When ZrO2 (tetragonal, P42/nmc) is measured, the smallest direct gap is 5.87 eV (film, nanostructure, 5 nm layers in Al2O3 nanolaminate, Al2O3 absorption subtracted, optical transmission and reflection).
Task: estimate the GW (G0W0 from LDA) result for t-zirconium(IV) oxide.
Answer: calculated smallest direct gap 5.854 eV

Task: estimate the MACE-MPA-0 (machine-learned potential) result for WTeO6 (No. 123).
Answer: volume 14.2 Å³ per atom

Q: What does PBE+D3(BJ) give for WZrS2Te2 (Pm) (+1.6% uniaxial strain along [010])?
A: The lattice constant a is 6.143 Å, the lattice constant b is 3.457 Å, the lattice constant c is 13.44 Å, the density is 6.964 g/cm³, the mean distance to the nearest neighbour is 2.586 Å and the shortest distance from Zr to its first shell of neighbours is 2.478 Å.

Experiment gives NaNbO3 (Pbcm) a formation enthalpy of -1315.9 kJ/mol (298 K).
Task: estimate the MACE-MPA-0 (machine-learned potential) result for cubic sodium metaniobate.
Answer: formation energy -2.56 eV per atom

In the lab, Si0.5Ge0.5 (alloy, amorphous) shows an optical gap of 1.45 eV (film, hydrogenated a-Si,Ge:H, about 50 at.% Ge, glow discharge, Tauc plot).
Task: estimate the rSCAN result for ordered Si0.5Ge0.5 (No. 166) (-1.5% (11-20) biaxial strain).
Answer: calculated band gap 0.51 eV

Task: estimate the MACE-MPA-0 (machine-learned potential) result for BaSrZrSnO6 (No. 131).
Answer: transverse speed of sound in a polycrystal 3.734 km/s and elastic Debye temperature 504.2 K

Q: What does DFT-PBEsol give for SiC (carborundum) (No. 187)?
A: The density of states within about 0.2 eV of the Fermi level is 0.285 states/eV per atom and the mean Fermi velocity is 10.83 10⁵ m/s.

Measurements on GaP (F-43m) find a volume of 20.24 Å³/atom (diffraction).
Q: What does AM05 give for wurtzite gallium monophosphide?
A: The volume is 20.4 Å³ per atom.

Task: estimate the PET-OMat-S (machine-learned potential) result for Zn5S4Se (R3m).
Answer: volume 20.9 Å³ per atom

Task: estimate the DFT (LDA) result for CsCl-type sodium fluoride.
Answer: mean electron effective mass 0.52 electron masses

Q: What does DFT-PBEsol give for a sheet of LiBr?
A: The mean distance to the nearest neighbour is 2.516 Å, the height between the outermost atoms is 3.076 Å, the shortest distance from Li to its first shell of neighbours is 2.516 Å and the longest distance from Li to its first shell of neighbours is 2.598 Å.

Q: What does DFT-PBEsol give for RbPb2I5 (I4/mcm) (+1.5% biaxial strain in the (110) plane)?
A: The energy relative to the unstrained cell is 1.690 meV/atom and the mean in-plane stress, positive in tension is 0.467 GPa.

Task: estimate the SevenNet-0 (machine-learned potential) result for MnCoNi2 (No. 47) (remark: not the ground state).
Answer: volume 11.1 Å³ per atom

Q: What does DFT-PBE give for Mg3CdZn4O8 (No. 6) (under 12 GPa)?
A: The lattice constant a is 5.143 Å, the lattice constant b is 6.542 Å, the lattice constant c is 5.597 Å, the density is 5.069 g/cm³, the mean distance to the nearest neighbour is 1.946 Å and the shortest distance from O to its first shell of neighbours is 1.900 Å.

Q: What does DFT-PBE give for rock-salt caesium bromide (-3% (001) biaxial strain)?
A: The volume is 47.9 Å³ per atom.

Q: What does rigid-ion Morse (force field) give for Mg2TiSiO6 (No. 146) (remark: without LO-TO splitting)?
A: The highest zone-center phonon frequency is 857 cm⁻¹.

Q: What does rigid-ion Morse (force field) give for ordered Ge0.5Si0.5O2 (No. 109) (-0.5% uniaxial deformation along [110])?
A: The energy relative to the unstrained cell is 0.243 meV/atom and the uniaxial stress, positive in tension is -1.747 GPa.

Task: estimate the PET-OMAD-S+D3(BJ) (machine-learned potential) result for ZnS (zinc monosulfide) (No. 156) (-1% (0001) biaxial strain).
Answer: energy relative to the unstrained cell 1.908 meV/atom and mean in-plane stress, positive in tension -1.658 GPa

In the lab, LaFeO3 (orthorhombic perovskite, Pnma) shows a saturation moment per atom of 0.0088 μB (single crystal, in a saturating field, weak ferromagnetic moment of canted antiferromagnet).
Q: What does DFT-PBE give for LaFeO3 (lanthanum iron oxide) (No. 156)?
A: The net magnetic moment is 1.00 μB per atom.

Q: What does DFT-PBEsol give for HfSnO4 (No. 115)?
A: The mean electron effective mass is 0.29 electron masses.

Task: estimate the DFT-PBE result for a two-dimensional crystal of ordered GaTe0.5Se0.5 (uniaxial strain of +4.5% parallel to the shortest primitive vector, no Poisson relaxation) (remark: doubtful).
Answer: electron affinity 4.65 eV

Q: What does DFT-PBEsol give for WMoGe2Si2 (No. 12) (+1.5% (010) biaxial strain)?
A: The density of states within about 0.2 eV of the Fermi level is 0.180 states/eV per atom, the energy relative to the unstrained cell is 8.776 meV/atom and the mean in-plane stress, positive in tension is 6.417 GPa.

Q: What does MACE-MPA-0 (machine-learned potential) give for TiAlN (No. 157)?
A: The volume is 11.5 Å³ per atom.

Q: What does PET-MAD-S 1.6 (machine-learned potential) give for a sheet of HfZrO4 (+2% uniaxial strain in its plane, at right angles to a shortest lattice vector, other dimensions held) (remark: without LO-TO splitting)?
A: The highest zone-center phonon frequency is 643 cm⁻¹.

Q: What does DFT-PBE give for Hf4Al2CN (P-3m1) (-2.4% biaxial strain in the (0001) plane)?
A: The lattice constant a is 3.164 Å, the lattice constant c is 14.56 Å, the density is 10.44 g/cm³, the mean distance to the nearest neighbour is 2.417 Å, the shortest distance from Al to its first shell of neighbours is 2.958 Å and the longest distance from Al to its first shell of neighbours is 3.164 Å.

Q: What does BLYP give for La2YAlO6 (P4/mmm) (remark: doubtful)?
A: The hole mass (harmonic mean over directions) is 0.701 m_e.

Task: estimate the PW91 result for a two-dimensional crystal of SnSe (stannous selenide) (strained +1% along both in-plane axes).
Answer: electron affinity 3.48 eV

Task: estimate the DFT-r2SCAN result for RbFe2Bi2 (I4/mmm) (spins alternating (100) planes).
Answer: net magnetic moment 0.00 μB per atom

Q: What does DFT-PBE give for GaYO3 (R-3c)?
A: The mean electron effective mass is 0.50 electron masses.

Task: estimate the LAK result for ReTe2 (rhenium ditelluride) (No. 194).
Answer: calculated band gap 0.00 eV

Task: estimate the vdW-DF-cx result for CdNi2Si (No. 194) (remark: doubtful: it includes the strain energy of another functional's geometry).
Answer: formation energy -0.26 eV per atom

Q: What does DFT-PBE give for ZrTiN2 (P4/mmm)?
A: The volume is 11.0 Å³ per atom.